First-principles data

crystal, space group, system, method, result, expt.
WCu2Pt, P4/mmm, -, PBEsol, "C13 211.8 GPa; C33 213.8 GPa; C44 47.52 GPa; orientationally averaged unscreened plasma frequency 5.155 eV; Drude plasma frequency for light polarized in the basal plane 5.828 eV; bare c-axis plasma frequency ωp,c 3.433 eV", -
SrSi2 (strontium disilicide), P-3m1, -, r2SCAN, "C13 30.67 GPa; C33 77.56 GPa; C44 46.52 GPa; orientationally averaged unscreened plasma frequency 2.932 eV; Drude plasma frequency for light polarized in the basal plane 3.154 eV; bare c-axis plasma frequency ωp,c 2.427 eV", -
B2AsSb, R3m, +1.5% uniaxial strain along [0001], PBEsol, C13 32.34 GPa; C33 271.9 GPa; C44 88.89 GPa; energy difference ΔE with respect to the unstrained lattice 2.992 meV atom⁻¹; stress along the uniaxial loading direction (positive for tension) 4.047 GPa; Poisson's ratio (Voigt–Reuss–Hill average) 0.158, -
defect chalcopyrite cadmium thiogallate, I-4, -, PBEsol, "C13 34.66 GPa; C33 58.58 GPa; C44 34.14 GPa; Poisson's ratio (Voigt–Reuss–Hill average) 0.267; longitudinal wave velocity of the polycrystalline aggregate 4.194 km s⁻¹; speed of sound (shear waves, polycrystal) 2.366 km s⁻¹", -
TaSiC2, P-4m2, -, PBEsol, "C13 148.5 GPa; C33 340.0 GPa; C44 63.43 GPa; orientationally averaged unscreened plasma frequency 4.688 eV; Drude plasma frequency for light polarized in the basal plane 5.075 eV; bare c-axis plasma frequency ωp,c 3.796 eV", -
GaAl2P2As, I-4m2, -, SCAN, C13 62.54 GPa; C33 136.2 GPa; C44 66.44 GPa; Poisson's ratio (Voigt–Reuss–Hill average) 0.248; empirical Vickers hardness estimate 7.918 GPa; longitudinal wave velocity of the polycrystalline aggregate 6.772 km s⁻¹, -
AuAg2Sn, P-3m1, -, PBEsol, "C13 86.42 GPa; C33 149.4 GPa; C44 29.34 GPa; orientationally averaged unscreened plasma frequency 8.430 eV; Drude plasma frequency for light polarized in the basal plane 8.756 eV; bare c-axis plasma frequency ωp,c 7.737 eV", -
Lu (lutetium), P63/mmc, -, PBEsol, "C13 23.20 GPa; C33 99.82 GPa; C44 34.58 GPa; orientationally averaged unscreened plasma frequency 4.382 eV; Drude plasma frequency for light polarized in the basal plane 3.715 eV; bare c-axis plasma frequency ωp,c 5.477 eV", "C13 28 GPa (single crystal, ultrasonic), C33 80.86 GPa (single crystal, ultrasonic), C44 26.79 GPa (hcp, single crystal, 300 K)"
NiCuAl2, P4/mmm, -, PBEsol, "C13 132.0 GPa; C33 182.6 GPa; C44 117.7 GPa; Poisson's ratio (Voigt–Reuss–Hill average) 0.302; longitudinal wave velocity of the polycrystalline aggregate 6.400 km s⁻¹; speed of sound (shear waves, polycrystal) 3.411 km s⁻¹", -
intermetallic TiAgAl2, P4/mmm, -, r2SCAN, "C13 89.97 GPa; C33 167.2 GPa; C44 82.76 GPa; orientationally averaged unscreened plasma frequency 4.510 eV; Drude plasma frequency for light polarized in the basal plane 4.128 eV; bare c-axis plasma frequency ωp,c 5.191 eV", -
hexagonal tungsten mononitride, P-6m2, -, PBE, "C13 260.9 GPa; C33 691.5 GPa; C44 108.0 GPa; Poisson's ratio (Voigt–Reuss–Hill average) 0.312; longitudinal wave velocity of the polycrystalline aggregate 6.116 km s⁻¹; speed of sound (shear waves, polycrystal) 3.197 km s⁻¹", -
magnesium cadmium telluride MgCd2Te3, P3m1, -, PBEsol, "C13 27.16 GPa; C33 63.51 GPa; C44 11.44 GPa; Poisson's ratio (Voigt–Reuss–Hill average) 0.350; longitudinal wave velocity of the polycrystalline aggregate 3.340 km s⁻¹; speed of sound (shear waves, polycrystal) 1.604 km s⁻¹", -
WTa2Pt, P4/mmm, -, r2SCAN, "C13 227.9 GPa; C33 335.4 GPa; C44 107.6 GPa; orientationally averaged unscreened plasma frequency 4.988 eV; Drude plasma frequency for light polarized in the basal plane 4.966 eV; bare c-axis plasma frequency ωp,c 5.032 eV", -
intermetallic TiIrAl, I4mm, -, r2SCAN, "C13 149.1 GPa; C33 196.9 GPa; C44 110.4 GPa; orientationally averaged unscreened plasma frequency 3.359 eV; Drude plasma frequency for light polarized in the basal plane 3.045 eV; bare c-axis plasma frequency ωp,c 3.913 eV", -
intermetallic Ti2RuCu, P4/mmm, -, r2SCAN, "C13 138.1 GPa; C33 224.6 GPa; C44 70.49 GPa; Poisson's ratio (Voigt–Reuss–Hill average) 0.328; longitudinal wave velocity of the polycrystalline aggregate 6.016 km s⁻¹; speed of sound (shear waves, polycrystal) 3.043 km s⁻¹", -
magnesium zinc oxide Mg2ZnO3, I4/mmm, +0.75% biaxial strain in the (001) plane, PBEsol, C13 111.6 GPa; C33 293.2 GPa; C44 121.3 GPa; energy difference ΔE with respect to the unstrained lattice 0.752 meV atom⁻¹; mean in-plane stress σ∥ (positive = tensile) 2.171 GPa; Poisson's ratio (Voigt–Reuss–Hill average) 0.240, -
AlB2-type YB2, P6/mmm, at 8 GPa, PBEsol, "C13 112.3 GPa; C33 396.9 GPa; C44 192.6 GPa; Poisson's ratio (Voigt–Reuss–Hill average) 0.161; longitudinal wave velocity of the polycrystalline aggregate 9.015 km s⁻¹; speed of sound (shear waves, polycrystal) 5.732 km s⁻¹", -
RuCoAl2, P4/mmm, -, PBE, "C13 134.0 GPa; C33 315.3 GPa; C44 124.5 GPa; Poisson's ratio (Voigt–Reuss–Hill average) 0.258; longitudinal wave velocity of the polycrystalline aggregate 6.900 km s⁻¹; speed of sound (shear waves, polycrystal) 3.938 km s⁻¹", -
TaAs2 (tantalum diarsenide), I4/mmm, -, PBEsol, "C13 91.38 GPa; C33 291.6 GPa; C44 76.16 GPa; Poisson's ratio (Voigt–Reuss–Hill average) 0.261; longitudinal wave velocity of the polycrystalline aggregate 5.012 km s⁻¹; speed of sound (shear waves, polycrystal) 2.849 km s⁻¹", -
intermetallic WNb3, P4/mmm, -, PBEsol, "C13 159.5 GPa; C33 309.3 GPa; C44 32.82 GPa; orientationally averaged unscreened plasma frequency 8.305 eV; Drude plasma frequency for light polarized in the basal plane 8.326 eV; bare c-axis plasma frequency ωp,c 8.263 eV", -
hexagonal vanadium diboride, -, -, PBE, "C13 125.3 GPa; C33 482.7 GPa; C44 224.5 GPa; Poisson's ratio (Voigt–Reuss–Hill average) 0.169; longitudinal wave velocity of the polycrystalline aggregate 10.89 km s⁻¹; speed of sound (shear waves, polycrystal) 6.876 km s⁻¹", -
Ga2AlN3, P3m1, -, PBEsol, C13 86.66 GPa; C33 405.9 GPa; C44 93.81 GPa; Poisson's ratio (Voigt–Reuss–Hill average) 0.262; empirical Vickers hardness estimate 16.49 GPa; longitudinal wave velocity of the polycrystalline aggregate 8.074 km s⁻¹, -
intermetallic Ir2RhPt, P4mm, -, PBEsol, "C13 234.8 GPa; C33 510.7 GPa; C44 194.5 GPa; orientationally averaged unscreened plasma frequency 7.791 eV; Drude plasma frequency for light polarized in the basal plane 8.242 eV; bare c-axis plasma frequency ωp,c 6.800 eV", -
ScB2 (scandium diboride), P6/mmm, on the lattice of YB2, LDA, "C13 -5.71 GPa; C33 217.1 GPa; C44 106.7 GPa; Poisson's ratio (Voigt–Reuss–Hill average) 0.026; longitudinal wave velocity of the polycrystalline aggregate 9.204 km s⁻¹; speed of sound (shear waves, polycrystal) 6.420 km s⁻¹", -